Simulation summary

Crystal & Symmetry & Case & Functional & Remark & Result & experiment \\
\hline
HfSi2N4 & R3m & (11-20) plane strained biaxially by -3% & PBE & - & CBM effective mass 0.47 m₀ & - \\
ordered Hf0.5Ti0.5O2 & Pnc2 & (001) plane strained biaxially by +1.2% & PBE & - & CBM effective mass 1.95 m₀ & - \\
ordered W0.5Mo0.5Si2 & P2 & - & PBEsol & - & cell length a 4.572 Å; b-axis lattice constant 7.923 Å; c-axis lattice parameter 6.584 Å; volumetric mass density 8.191 g/cc; nearest-neighbor distance averaged over all atoms 2.554 Å; angle between the a and c axes of the conventional cell 90.01 deg & - \\
ilmenite-type MgSnO3 & R-3 & - & HSEsol & - & calculated band-gap energy 4.1 eV & MgSnO3 (phase not stated): optical gap = 3.38 eV (film, direct allowed, spray-deposited from 1:1 Mg:Sn solution, annealed at 500 C, Tauc plot) \\
Ag2InGe & Fm-3m & constrained to the Ni2InGe lattice & r2SCAN & - & electronic DOS in a window of about ±0.2 eV centered on the Fermi energy 0.454 states/eV per atom; average band velocity magnitude at EF 7.960 10⁵ m/s & - \\
ordered W0.5Mo0.5 & Imma & +1.2% strain applied along the [010] axis & PBEsol & - & cell length a 3.137 Å; b-axis lattice constant 4.500 Å; c-axis lattice parameter 8.844 Å; volumetric mass density 14.88 g/cc; nearest-neighbor distance averaged over all atoms 2.710 Å; minimum distance from W to its nearest neighbors 2.710 Å & - \\
ordered Ba0.5Sr0.5F2 & P4/nmm & (001) plane strained biaxially by +1% & PBEsol & - & cell length a 4.238 Å; c-axis lattice parameter 11.88 Å; volumetric mass density 4.686 g/cc; nearest-neighbor distance averaged over all atoms 2.573 Å; minimum distance from Sr to its nearest neighbors 2.539 Å; distance from Sr to its farthest first-shell neighbor 2.544 Å & - \\
platinum & - & - & PBEsol & doubtful & bulk modulus K 291 GPa & bulk modulus = 278 GPa (compressibility) \\
hafnium silicon selenide & P4/nmm & - & PBE+D3(BJ) & - & formation energy -1.1 eV atom⁻¹ & - \\
Hf3P2Se2S & Amm2 & at 6 GPa & PBE & - & distance from Se to its farthest first-shell neighbor 2.592 Å; relative volume change -5.677 % & - \\
molybdenum(IV) telluride & P21/m & (001) plane strained biaxially by -2.4% & PBE+D3(BJ) & - & distance from Te to its farthest first-shell neighbor 2.783 Å; strain component in the direction normal to (001) 3.966 % & - \\
Rh5B4 & P63/mmc & at 6 GPa & WC & - & electronic DOS in a window of about ±0.4 eV centered on the Fermi energy 0.319 states/eV per atom & - \\
AuLiTe4 & P2/c & - & PBEsol & - & formation energy -0.3 eV atom⁻¹ & - \\
RbCuAlN2 & P-4m2 & - & PW91 & doubtful: it includes the strain energy of another functional's geometry & formation energy -0.3 eV atom⁻¹ & - \\
1T-RhTe2 & P-3m1 & +2.4% biaxial strain in the (0001) plane, other dimensions held & PBE & without LO-TO splitting & ω_max(Γ) 173 cm⁻¹ & - \\
KNbO2S & P4mm & +1.5% biaxial strain in the (001) plane & GW (G₀W₀@PBE) & - & calculated band-gap energy 2.8 eV & - \\
Ga2AlP3 & P3m1 & - & GFN1-xTB (tight binding) & - & atomic volume 22 Å^3/atom & - \\
CdTeMoO6 & - & freestanding sheet & PBEsol & - & ionization potential (IP) 8.0 eV & - \\
L12 Fe3Pt & Pm-3m & external pressure of 3 GPa & PW91 & - & electronic DOS in a window of about ±0.2 eV centered on the Fermi energy 1.091 states/eV per atom; average band velocity magnitude at EF 2.952 10⁵ m/s; DOS spin polarization near EF -55.26 %; maximum spin magnetic moment on a single atom 2.701 μ_B & Fe3Pt (ordered fcc, Pm-3m) at ambient pressure: ordered moment = 2.7 μB (for Fe) \\
CaCo2TiO6 & R32 & - & PBEsol & - & volumetric mass density 5.371 g/cc; nearest-neighbor distance averaged over all atoms 1.910 Å; cell length a 5.172 Å; c-axis lattice parameter 12.08 Å; mean distance d_avg of the 3 nearest atoms from the Ti site 1.922 Å & - \\
ordered Ga0.5Al0.5N & P3m1 & - & HSE06 & doubtful: the result may owe much to the strain of another method's geometry & calculated direct gap Eg,dir 4.467 eV & - \\
InN & F-43m & - & TPSS & - & atomic volume 16 Å^3/atom & InN (P63mc): volume = 15.39 Å³/atom (diffraction) \\
In4AsN3 & P-43m & +1.5% strain applied along the [111] axis & PBE & - & lowest Γ-point phonon frequency excluding acoustic modes (imaginary reported as negative) 82.27 cm⁻¹ & - \\
InSe & - & sheet, -1% biaxial strain in its plane & PBE & - & ionization potential (IP) 6.0 eV & - \\
lithium hexafluoroaurate & R-3 & +1.6% equibiaxial strain in (0001), other strain components zero & LDA & without LO-TO splitting & ω_max(Γ) 619 cm⁻¹ & - \\
Cu3Al & P63/mmc & - & SevenNet-0 (machine-learned potential) & - & atomic volume 12 Å^3/atom & - \\
InBN2 & Aem2 & - & vdW-DF-C09 & - & hole effective mass mh* harmonically averaged over directions 1.046 m₀ & - \\
Ti3C2Ta & P63/mmc & - & LDA & doubtful: it includes the strain energy of another functional's geometry & formation energy -0.6 eV atom⁻¹ & - \\
hafnium(IV) oxide & Pbcn & - & LDA & - & calculated direct gap Eg,dir 4.609 eV & HfO2 (monoclinic, P21/c): smallest direct gap = 5.61 eV (powder, 300 K, diffuse reflectance) \\
antifluorite disodium selenide & - & (110) plane strained biaxially by +2% & PBEsol & - & CBM effective mass 0.22 m₀ & - \\
Al3P2As & Imm2 & - & GFN1-xTB (tight binding) & without LO-TO splitting & ω_max(Γ) 402 cm⁻¹ & - \\
B5N2As3 & Imm2 & - & GFN1-xTB (tight binding) & doubtful & CBM effective mass 0.42 m₀ & - \\